Calculated properties

NbMoO₄ (niobium molybdenum oxide) (space group Cm, #8)
functional: PBE+D3(BJ)
formation energy from the elements: -2.07 eV/atom

MgNiO₂ (magnesium nickel oxide) (space group C2/m, #12), +1.5% biaxial strain parallel to (001), zero out-of-plane strain
functional: GGA-PBE
remark: doubtful
average nearest-neighbor distance ⟨dNN⟩: 2.101 Å
distance from magnesium to the closest atom in its first coordination shell: 2.089 Å
maximum first-shell bond length around magnesium: 2.147 Å

MoAg (space group Cmmm), +1% biaxial strain in the (100) plane
functional: RPBE
average DOS within approximately ±0.2 eV of the Fermi level: 0.718 states/eV per atom
avg. Fermi velocity vF: 5.469 10⁵ m/s

CoAg intermetallic (space group Pm-3m, #221)
functional: GGA-PBE
remark: without LO-TO splitting
highest optical phonon frequency at Γ: 209 cm^-1

Mn₂CoAgSb₂ (manganese cobalt silver antimonide) (space group R3m, #160)
functional: MACE-MPA-0 (machine-learned potential)
C44: 28.05 GPa

GeSiN₂O (space group Cm, #8), -1% uniaxial deformation along [100]
functional: PBE+D3
remark: doubtful
hole effective mass (harmonic mean over directions): 2.874 m₀

BaPbSn₂O₆ (barium lead tin oxide) (space group Pmm2, #25), (100) in-plane biaxial strain of -1%
functional: GGA-PBE
remark: doubtful
hole effective mass (harmonic mean over directions): 1.281 m₀

Sr₂ZrNbO₆ (strontium zirconium niobium oxide) (space group P4/mmm, #123)
functional: r²SCAN
remark: doubtful: it includes the strain energy of another functional's geometry
formation energy from the elements: -3.29 eV/atom

Mo₃WS₃Se₅ (space group P3m1, #156), (0001) in-plane biaxial strain of +1.6%
functional: PET-OMAD-S+D3(BJ) (machine-learned potential)
strain energy per atom: 7.314 meV atom⁻¹
⟨σ∥⟩ (tension positive): 4.014 GPa

YAlO3 (space group Pnma)
functional: MACE-MPA-0 (machine-learned potential)
energy relative to the R-3c phase: -29.03 meV atom⁻¹

NaGaSi2O6 (space group C2/c), +0.75% uniaxial strain along [100]
functional: GGA-PBE
computed band-gap energy: 4.11 eV

Hf₂ZrNbO₈ (hafnium zirconium niobium oxide) (space group Pmm2, #25)
functional: SevenNet-0 (machine-learned potential)
remark: without LO-TO splitting
highest optical phonon frequency at Γ: 607 cm^-1

Al₅GaPAs₅ (space group Cm, #8)
functional: GFN1-xTB (tight binding)
remark: without LO-TO splitting
highest optical phonon frequency at Γ: 400 cm^-1

MnLiOS (space group R3m, #160), under 8 GPa
functional: GGA-PBEsol
V/N: 10.2 Å^3/atom

MoLa₂N₂O₂ (space group P-6m2, #187), under 5 GPa
functional: GGA-PBEsol
lattice parameter a: 3.449 Å
lattice parameter c: 9.781 Å
ρ: 7.148 g cm⁻³
average nearest-neighbor distance ⟨dNN⟩: 2.189 Å
distance from lanthanum to the closest atom in its first coordination shell: 2.343 Å
maximum first-shell bond length around lanthanum: 2.559 Å

LuInSn intermetallic (space group Imma, #74)
functional: GGA-PBE
average DOS within approximately ±0.2 eV of the Fermi level: 0.516 states/eV per atom

MoSSe (space group P-6m2), -0.5% uniaxial strain along [0001]
functional: PBE0@PBE
computed Eg^dir: 2.176 eV

RuCoPtSi₆ (ruthenium cobalt platinum silicide) (space group P3m1, #156)
functional: r²SCAN
average DOS within approximately ±0.2 eV of the Fermi level: 0.345 states/eV per atom

baddeleyite-type HfO₂, under 12 GPa
functional: GGA-PBE
computed band-gap energy: 4.49 eV
measured: HfO2 (monoclinic, P21/c) at ambient pressure: band gap = 5.8 eV

ZrHfGe₂O₈ (space group C2/m, #12), same cell size and shape as HfZrTi₂O₈
functional: vdW-DF2
computed Eg^dir: 1.274 eV

Ti₃Zn₅ intermetallic (space group P4/mmm, #123)
functional: PET-OMat-S (machine-learned potential)
V/N: 15.3 Å^3/atom

Re₂Se₃S, nanosheet, ε_biax = +0.75% in plane
functional: GGA-PBEsol
remark: doubtful
electron affinity χ: 4.00 eV

Zn2GaAl3O8 (space group R-3m)
functional: GGA-PBE
hole effective mass (harmonic mean over directions): 0.793 m₀

cubic KCdF3 (space group Pm-3m)
functional: PET-MAD-S 1.6 (machine-learned potential)
remark: without LO-TO splitting
highest optical phonon frequency at Γ: 455 cm^-1

GaInSSe, nanosheet, ε_biax = -1.5% in plane
functional: LDA
remark: without LO-TO splitting
highest optical phonon frequency at Γ: 337 cm^-1

BiSbTe₃ (space group C2, #5)
functional: LDA
formation energy from the elements: -0.05 eV/atom

VSi (space group F-43m)
functional: GGA-PBE
ρ: 3.089 g cm⁻³
average nearest-neighbor distance ⟨dNN⟩: 2.398 Å
lattice parameter a: 5.539 Å
smallest separation between any vanadium atom and another atom: 2.398 Å

C14 Fe₂Hf, under 5 GPa
functional: LDA (VWN)
magnetic moment: 0.84 μB/atom
measured: Fe2Hf (Fd-3m) at ambient pressure: net moment = 1.12 μB/atom (at 4.2 K)

CsLiNb₂Se₆ (cesium lithium niobium selenide) (space group R32, #155)
functional: revPBE
computed band-gap energy: 0.00 eV

Fe₂Co₃PtNi₆ intermetallic (space group Pm, #6), (010) in-plane biaxial strain of +1%
functional: GGA-PBEsol
lattice parameter a: 5.039 Å
lattice parameter b: 3.469 Å
lattice parameter c: 7.964 Å
ρ: 10.48 g cm⁻³
average nearest-neighbor distance ⟨dNN⟩: 2.462 Å
distance from cobalt to the closest atom in its first coordination shell: 2.455 Å

K₃ClI₂ (space group P-3m1, #164), (11-20) in-plane biaxial strain of -2.4%
functional: GGA-PBEsol
lowest ω_opt(Γ) (< 0 if imaginary): 45.14 cm^-1
mean clamped-ion dielectric constant: 2.853
mean long-wavelength refractive index: 1.689

SnO2 (space group P3121)
functional: PBE+D3(BJ)
computed Eg^dir: 1.946 eV
measured: SnO2 (rutile, P42/mnm): band gap = 3.7 eV (0 K)